Simulation summary

BaZrO₃ (barium zirconium oxide) (I4/mcm), +2.25% shear strain between [100] and [001] by hybrid DFT (HSE06) → calculated VBM–CBM gap 4.76 eV [expt.: BaZrO3 (Pm-3m): optical gap = 4.76 eV (assuming an indirect gap, at an unstated temperature, from a Tauc plot of transmission, on a single crystal)]
AgNa4Cl5 (Immm), on the lattice of KNa4Cl5 by PET-OMAD-S+D3(BJ) (machine-learned potential) → polycrystalline shear modulus in the Voigt-Reuss-Hill approximation 12.27 GPa, Young's modulus E in the Hill approximation 30.94 GPa, Poisson's ratio (Hill) 0.261, aggregate compressional wave velocity VP 3.696 km/s, polycrystalline shear wave velocity 2.101 km/s, θD^el 246.2 K
Ag2 Ca1 Cl4 (C2/m) by DFT (r2SCAN) (remark: doubtful) → orientationally averaged effective hole mass (harmonic average) 1.350 mₑ
As2 Ba1 Zn2 (P-3m1) by DFT (r2SCAN) → average volume per atom 24.1 Å3/atom [expt.: As2 Ba1 Zn2 (Pnma): volume = 23.19 Å³/atom (diffraction)]
Ba1 Ir1 O6 Pt1 (P312), +1% biaxial strain in the (0001) plane by hybrid DFT (HSE06) → calculated VBM–CBM gap 1.06 eV
F6 Mn2 Pb1 (P-31m), spins alternating (0001) planes by LAK → net spin moment 0.00 μB/atom
KAlTe2 (P42/m), +3% biaxial strain in the (001) plane by M08-SO → calculated VBM–CBM gap 4.30 eV
Ba1 Ni4 O8 (R-3m) by DFT (r2SCAN) → formation enthalpy -1.37 eV atom⁻¹
CsRbMgI4 (Cmcm) by hybrid DFT (HSE06) → average volume per atom 45.9 Å3/atom
delafossite PdCoO2 (R-3m), +1% uniaxial strain along [0001] by DFT (r2SCAN) → strain averaged over the two transverse directions -0.279 %
Al4 Co2 Ni1 Ru1 (P4/mmm), -2.4% biaxial strain in the (100) plane by DFT (PBEsol) → calculated VBM–CBM gap 0.00 eV
Ca1 Zn1 (Cmcm), +1.2% shear strain between [100] and [010] by DFT-LDA → density of electronic states g(E) within roughly 0.2 eV on either side of the Fermi level 0.828 states/eV per atom, E(ε) − E(0) 0.203 meV/atom, shear stress τ 0.219 GPa
MnPd8 (I4/mmm), -0.5% biaxial strain in the (110) plane by hybrid DFT (HSE06) → average volume per atom 14.9 Å3/atom
Mn1 Pb2 (I4/mcm) by DFT-LDA (remark: not the ground state) → Poisson's ratio (Hill) 0.271, aggregate compressional wave velocity VP 2.965 km/s, polycrystalline shear wave velocity 1.661 km/s, θD^el 199.7 K
C₃H₇NO₂Se (P2₁2₁2₁), on the lattice of C3H7NO2S by HSE06+D3(BJ) → calculated VBM–CBM gap 5.55 eV
Fe1 Ga5 Os4 (P4/mmm), +1.6% biaxial strain in the (110) plane by r2SCAN-L → net spin moment 0.18 μB/atom
Co1 Ge2 Ni2 Ti1 (P4mm), on the lattice of TiPdNi2Ge2 by PBEsol+SOC → density of electronic states g(E) within roughly 0.2 eV on either side of the Fermi level 1.204 states/eV per atom, largest local spin magnetic moment μ_spin 1.269 μ_B, max. abs. orbital moment on a single atom 0.112 μ_B
C₁₀H₅Cl₂NO₂ (P-1), at 1 GPa by rVV10 → average volume per atom 10.6 Å3/atom [expt.: C10H5Cl2NO2 (P-1) at ambient pressure: volume = 11.82 Å³/atom (173 K, diffraction)]
F6 In1 Ta1 (R-3) by DFT (PBEsol) → static εr 8.8
Bi4SSeTe4 (Cm) by optB88-vdW → average volume per atom 33.7 Å3/atom
Cu3 Ti2 (P4/nmm), +3.38% shear strain between [100] and [001] by DFT (PBEsol) → density of electronic states g(E) within roughly 0.2 eV on either side of the Fermi level 0.486 states/eV per atom, spin polarization around the Fermi energy -4.48 %, largest local spin magnetic moment μ_spin 0.236 μ_B, E(ε) − E(0) 4.251 meV/atom, shear stress τ 3.018 GPa
Sc1 Se3 Si1 (R-3), +4.5% biaxial strain in the (0001) plane by HSE06+D3 → calculated VBM–CBM gap 2.17 eV
C3 Ge3 Sn4 (R3m), at 5 GPa by DFT (PBEsol) → density of electronic states g(E) within roughly 0.2 eV on either side of the Fermi level 0.280 states/eV per atom
Co1 La1 Pt3 Rh1 (Imma) by DFT (PBEsol) (remark: not the ground state; doubtful: two programs disagree under PBEsol) → largest local spin magnetic moment μ_spin 1.248 μ_B